Ga2PAs [P3m1], (11-20) surface, 7.8 Å film; PBE+D4; ionization potential (IP): 5.26 eV
Li2GeO3 [Cmc21], (100) surface, 9.6 Å film; HSE06@PBE; ionization potential (IP): 7.57 eV
wurtzite ZnO, (10-10) face, d_slab = 5.7 Å; PBE; ionization potential (IP): 5.86 eV [expt.: ionisation energy = 8 eV ((10-10) face)]
ferroelectric LiTaO3, (11-20) face, d_slab = 10.4 Å; PBE; ionization potential (IP): 6.65 eV